{"formula": "Hf2Si", "sg": "#140", "case": "uniaxially strained by +2% along [110]", "xc": "TM", "volume [Å³/atom]": 18.4}
{"formula": "A15 Fe", "xc": "r2SCAN+rVV10", "volume [Å³/atom]": 11.9, "measured": "Fe (Im-3m): volume = 11.70 Å³/atom (8 K, diffraction)"}
{"formula": "AlNiZnHf", "sg": "#216", "xc": "SevenNet-l3i5 (machine-learned potential)", "volume [Å³/atom]": 15.0}
{"formula": "Ti2W2S7Se", "sg": "#156", "case": "+3% (0001) biaxial strain", "xc": "r2SCAN+D3(BJ)", "volume [Å³/atom]": 19.8}
{"formula": "Ba4ZnCd3Sn4", "sg": "Imm2", "xc": "DFT (r2SCAN)", "volume [Å³/atom]": 33.8}
{"formula": "SbGaF6", "sg": "#148", "xc": "hybrid DFT (HSE06)", "volume [Å³/atom]": 16.0}
{"formula": "In3BP3Sb", "sg": "#38", "xc": "DFT (PBEsol)", "volume [Å³/atom]": 23.3}
{"formula": "wurtzite AlP", "sg": "P63mc", "case": "at 3 GPa", "xc": "PET-MAD-S 1.6 (machine-learned potential)", "volume [Å³/atom]": 19.9}
{"formula": "rutile HfO2", "xc": "DFT-LDA", "volume [Å³/atom]": 11.9, "measured": "HfO2 (P21/c): volume = 11.53 Å³/atom (diffraction)"}
{"formula": "chalcopyrite SnCdAs2", "case": "uniaxially strained by +1% along [110]", "xc": "PET-OMAD-S+D3(BJ) (machine-learned potential)", "volume [Å³/atom]": 27.2}
{"formula": "Ge9C", "sg": "#160", "xc": "hybrid DFT (HSE06)", "volume [Å³/atom]": 20.8}
{"formula": "MgYAu2Cd2", "sg": "P-3m1", "case": "+0.5% biaxial strain in the (0001) plane", "xc": "DFT (r2SCAN)", "volume [Å³/atom]": 21.3}
{"formula": "YGaAs2", "sg": "P-4m2", "xc": "DFT (r2SCAN)", "volume [Å³/atom]": 28.2}
{"formula": "PtIrCaO6", "sg": "#149", "xc": "r2SCAN+rVV10", "volume [Å³/atom]": 12.7}
{"formula": "CoTa4Si", "sg": "#97", "case": "uniaxially strained by -0.8% along [110]", "xc": "DFT (r2SCAN)", "volume [Å³/atom]": 15.6}
{"formula": "Cd3Mg2Se5", "sg": "#166", "xc": "PET-OMAD-S (machine-learned potential)", "volume [Å³/atom]": 21.6}
{"formula": "Ni3Co", "sg": "#166", "case": "+1.6% (0001) biaxial strain", "xc": "r2SCAN+rVV10", "volume [Å³/atom]": 10.7}
{"formula": "TaTiSi2", "sg": "#10", "xc": "PET-OMat-S (machine-learned potential)", "volume [Å³/atom]": 15.6}
{"formula": "Fe3Se4", "sg": "#227", "case": "at a pressure of 5 GPa", "xc": "DFT (PBEsol)", "remark": "doubtful", "volume [Å³/atom]": 16.2, "measured": "Fe3Se4 (C2/m) at ambient pressure: volume = 17.70 Å³/atom (diffraction)"}
{"formula": "Ir3RuSr8", "sg": "#221", "case": "uniaxially strained by +1% along [111]", "xc": "DFT-LDA", "volume [Å³/atom]": 28.6}
{"formula": "Pb5S2Se2Te", "sg": "#160", "case": "uniaxially strained by -2% along [0001]", "xc": "DFT (r2SCAN)", "volume [Å³/atom]": 29.1}
{"formula": "Ti3Te5Se", "sg": "#157", "xc": "r2SCAN+rVV10", "volume [Å³/atom]": 26.6}
{"formula": "YHBr2", "sg": "#194", "xc": "PET-OMAD-S+D3(BJ) (machine-learned potential)", "volume [Å³/atom]": 20.4}
{"formula": "In4N3P", "sg": "#6", "xc": "PET-OMat-S (machine-learned potential)", "volume [Å³/atom]": 18.4}